First-principles data

compound	space group	system	theory	remark	result	measured
Ge₂N₂O	Cmc2₁, #36	-	DFT-PBE	-	unit-cell parameter a 9.459 Å; unit-cell edge length b 5.850 Å; cell parameter along the c axis 5.193 Å; ρ 4.375 g/cm³; average nearest-neighbour interatomic distance 1.816 Å; d_min(O–first shell) 1.793 Å	a = 9.312, b = 5.755, c = 5.105 Å (diffraction, on the paper's own axes)
cubic lanthanum cobalt oxide	-	at a pressure of 10 GPa	WC	doubtful	highest spin moment of any atom 1.096 Bohr magnetons	-
Ti3Ge2Si	P63/mmc	-	PET-OMAD-S (machine-learned potential)	-	polycrystalline shear modulus in the Voigt-Reuss-Hill approximation 46.97 GPa; Young's modulus E in the Hill approximation 124.1 GPa; elastic stiffness constant C11 144.2 GPa; elastic stiffness constant C12 86.15 GPa; elastic stiffness constant C13 105.8 GPa; elastic stiffness constant C33 167.4 GPa	-
TaNbAsP	P3m1, #156	[11-20]–[0001] shear strain: +3.6%	MACE-MPA-0 (machine-learned potential)	-	strain energy per atom 9.381 meV per atom; shear stress τ 5.115 GPa	-
antiperovskite Fe₃GaN	Pm-3m, #221	-	DFT-PBE	-	total magnetic moment per atom 1.1 μB/atom	-
MgCdGa₂Al₂O₈	Imm2, #44	+2% strain applied along the [100] axis	DFT-r2SCAN	-	unit-cell parameter a 5.975 Å; unit-cell edge length b 5.983 Å; cell parameter along the c axis 8.288 Å; ρ 5.136 g/cm³; average nearest-neighbour interatomic distance 1.954 Å; d_min(O–first shell) 1.895 Å	-
PrRh3C2	P6/mmm	-	PET-OMat-S (machine-learned potential)	-	elastic stiffness constant C44 81.26 GPa	-
In2GaP2As	P-3m1	-	DFT-PBE	-	density of states within about 0.2 eV of the Fermi energy 0.452 states/eV per atom	-
HfSnO₄	Cmmm, #65	biaxial ε∥ = +1%, (001) plane	DFT-r2SCAN	-	average volume per atom 12 Å³/atom	-
Mo₂Zr₂C₃N	R-3m, #166	-	PET-MAD-S 1.6 (machine-learned potential)	without LO-TO splitting	highest Γ-point phonon frequency 638 cm-1	-
FePtNi6	P4/mmm	-0.75% uniaxial strain along [001]	DFT-PBE	-	total magnetic moment per atom 0.9 μB/atom	-
SnGe₂SiO₈	Immm, #71	+3% strain applied along the [001] axis	PBE+D3	-	me* 0.25 m_0	-
gallium(III) arsenide	-	+2% strain applied along the [111] axis	MACE-MPA-0 (machine-learned potential)	-	average volume per atom 24 Å³/atom	unstrained GaAs (F-43m): volume 22.59 Å³/atom (diffraction)
In2PAs	P-4m2	+1.6% biaxial strain in the (110) plane	DFT-PBEsol	-	average volume per atom 27 Å³/atom	-
indium(III) chloride	-	2D sheet	rSCAN	-	conduction band minimum below the vacuum level 4.0 eV	-
indium	Fm-3m, #225	-	DFT-PBE	-	density of states within about 0.2 eV of the Fermi energy 0.468 states/eV per atom; mean Fermi velocity ⟨vF⟩ 14.02 10⁵ m/s; polycrystalline shear modulus in the Voigt-Reuss-Hill approximation 2.74 GPa; Young's modulus E in the Hill approximation 8.03 GPa; elastic stiffness constant C11 36.94 GPa; elastic stiffness constant C12 36.55 GPa	In (A6, I4/mmm): shear modulus 3.68 GPa; In (face-centred tetragonal, I4/mmm): Young's modulus 11 GPa
GaAlP2	P-4m2	+1.5% biaxial strain in the (001) plane	DFT-PBE	-	unit-cell parameter a 3.955 Å; cell parameter along the c axis 10.84 Å; ρ 3.107 g/cm³; average nearest-neighbour interatomic distance 2.395 Å; d_min(Ga–first shell) 2.398 Å; distance from Ga to its farthest first-shell neighbor 2.402 Å	-
InGa₃P₄	R3m, #160	+3% (0001) biaxial strain, out-of-plane dimension fixed	MS2	-	directional harmonic mean hole mass ⟨1/mh*⟩⁻¹ 0.239 m_0	-
cubic SrVO3	Pm-3m	-2.4% biaxial strain in the (110) plane	DFT-PBEsol	-	total magnetic moment per atom 0.0 μB/atom	-
HfZr₂GeO₈	P-4m2, #115	at a pressure of 12 GPa	DFT-PBEsol	-	volume change -5.580 %	-
YSc₂InN₄	I-4m2, #119	-	vdW-DF	-	computed minimum direct band gap 0.887 eV	-
RuNi₂Cu	Cmmm, #65	keeping the CoNi₂Cu lattice	DFT-PBEsol	doubtful	total magnetic moment per atom 0.0 μB/atom	-
MnHgSSe	P3m1, #156	at a pressure of 1 GPa	DFT-PBE	-	highest spin moment of any atom 4.790 Bohr magnetons	-
AlBN₂	Amm2, #38	at a pressure of 3 GPa	rev-vdW-DF2	-	directional harmonic mean hole mass ⟨1/mh*⟩⁻¹ 1.087 m_0	-